DFT results

formula	space group	case	measured	theory	remark	result
manganite (HMnO2)	-	at 4 GPa	-	MS2	-	net spin moment 0.0 Bohr magnetons per atom
SnS2 (tin disulfide)	I4/m, #87	-0.75% uniaxial strain along [001]	unstrained SnS2 (P-3m1): density = 4.6 g/cm³ (specific gravity relative to water)	PBEsol	-	lattice parameter a 13.14 Å; cell parameter along the c axis 3.689 Å; mass density 3.815 g/cm3; mean distance to the closest neighbouring atom 2.522 Å; minimum first-shell distance around S 2.503 Å; maximum first-shell S–neighbour separation r_max 2.639 Å
Co2Ni3Cu2	R3m, #160	-2% biaxial strain in the (0001) plane	-	EAM (force field)	-	strain energy 10.45 meV per atom; mean in-plane stress σ∥ (positive = tensile) -7.833 GPa
VN (vanadium nitride)	P63mc, #186	on the lattice of AlN	-	PBEsol	-	elastic constant C44 41.01 GPa
InTaS2Se2	-	atomically thin sheet	-	PBE	-	theoretical smallest direct gap 0.449 eV
SrCa2Co2O6	I4/mmm, #139	-	-	PBE+U	-	lattice parameter a 3.882 Å; cell parameter along the c axis 19.19 Å
TaZr3Si2Ge2	Pm, #6	-	-	vdW-DF-cx	doubtful: it includes the strain energy of another functional's geometry	formation energy -0.7 eV per atom
SrHBr	P4/nmm	-	-	PBE+D3(BJ)	without LO-TO splitting	highest-frequency Γ mode without LO–TO splitting 917 cm⁻¹
Bi2GaSbTe6	-	atomically thin sheet, on the lattice of Bi2InSbTe6	-	PBE	-	EA 4.5 eV
KNaGa2Te4	I422, #97	+2% uniaxial strain along [110]	-	MACE-MPA-0 (machine-learned potential)	-	strain energy 0.887 meV per atom; tension-positive uniaxial stress 0.435 GPa
HfZrW2Re2	Imm2	-	-	PBE	-	N(E) within ~0.2 eV of EF 0.637 states/eV per atom
ThO2	Fm-3m	-	-	PBEsol+D3(BJ)-ATM	-	CBM effective mass 1.47 m0
Ir2Si	P63/mmc, #194	at 20 GPa	-	PBEsol	-	theoretical electronic band gap 0.0 eV
WMo3O12	Pm, #6	-	-	LDA	-	theoretical smallest direct gap 1.860 eV
Gd2Mo3Si4	P21/c, #14	-	-	PBE+U	-	average volume per atom 17 Å3/atom
Pb3Si5	Pmm2, #25	-0.5% uniaxial strain along [100]	-	r2SCAN	-	N(E) within ~0.2 eV of EF 0.214 states/eV per atom; strain energy 0.194 meV per atom; tension-positive uniaxial stress -0.330 GPa
YSc2Ga3N6	Cm, #8	-	-	LDA	-	theoretical smallest direct gap 1.449 eV
MoCrAl	I4mm	-	-	PBE	-	N(E) within ~0.2 eV of EF 0.879 states/eV per atom; avg. Fermi velocity vF 2.807 10⁵ m/s
YGaAl2N4	Pm	-	-	PBEsol	-	orientationally averaged effective hole mass (harmonic average) 2.282 m0; GH 64.03 GPa; Young's modulus (Voigt–Reuss–Hill average) 169.9 GPa; Poisson's ratio (Voigt–Reuss–Hill average) 0.327; longitudinal sound velocity vl (polycrystalline) 7.435 km s⁻¹
AlBAs2	P-4m2	-	-	PBE+D3(BJ)	-	bulk modulus B 91 GPa
VSeTe	-	sheet, +3% uniaxial strain along a shortest lattice vector	-	r2SCAN+rVV10	-	CBM effective mass 0.79 m0
AlGaAs2	Cm, #8	Cm order with 56% unlike pairs	-	PBEsol+D3(BJ)	doubtful: it includes the strain energy of another functional's geometry	energy per atom referenced to the Cm-ordered phase with 44% unlike pairs 0.562 meV per atom
WSe2 (tungsten diselenide)	R3m, #160	on the lattice of WS2	-	rVV10	-	min. optical phonon freq. at Γ (imag. as negative) 176.6 cm⁻¹
Na2Ni2CS	P4mm, #99	+2% biaxial strain in the (001) plane, other dimensions held	-	PBEsol	-	mean distance to the closest neighbouring atom 2.302 Å; minimum first-shell distance around S 2.321 Å; maximum first-shell S–neighbour separation r_max 2.321 Å
WTi4C5	R-3m	-	-	LDA	-	N(E) within ~0.2 eV of EF 0.249 states/eV per atom
NiZnO2	R-3m, #166	-	-	rev-vdW-DF2	-	mass density 5.599 g/cm3; mean distance to the closest neighbouring atom 1.924 Å; lattice parameter a 3.333 Å; cell parameter along the c axis 28.87 Å; average of the 4 shortest interatomic distances from the Ni site 1.970 Å
AgCo2Sn	F-43m, #216	-	-	RPBE	-	average volume per atom 16 Å3/atom
LaPd2Ge2	I4/mmm, #139	-1.5% uniaxial strain along [001]	-	r2SCAN	-	N(E) within ~0.2 eV of EF 0.491 states/eV per atom; strain energy 1.484 meV per atom; tension-positive uniaxial stress -1.496 GPa
HfSnO4	R-3m, #166	-	-	vdW-DF-cx	-	theoretical electronic band gap 1.9 eV
ZrPt2NiSi4	Pm	-	-	r2SCAN	-	theoretical electronic band gap 0.0 eV
ZrTiO4 (zirconium titanate)	Cmmm, #65	-2.4% biaxial strain in the (100) plane, other dimensions held	unstrained ZrTiO4 (alloy, Pbcn): band gap = 3.65 eV (diffuse reflectance at room temperature)	HSE06	-	theoretical smallest direct gap 3.941 eV
tetragonal barium peroxide	-	-	-	PBE0	-	theoretical electronic band gap 4.5 eV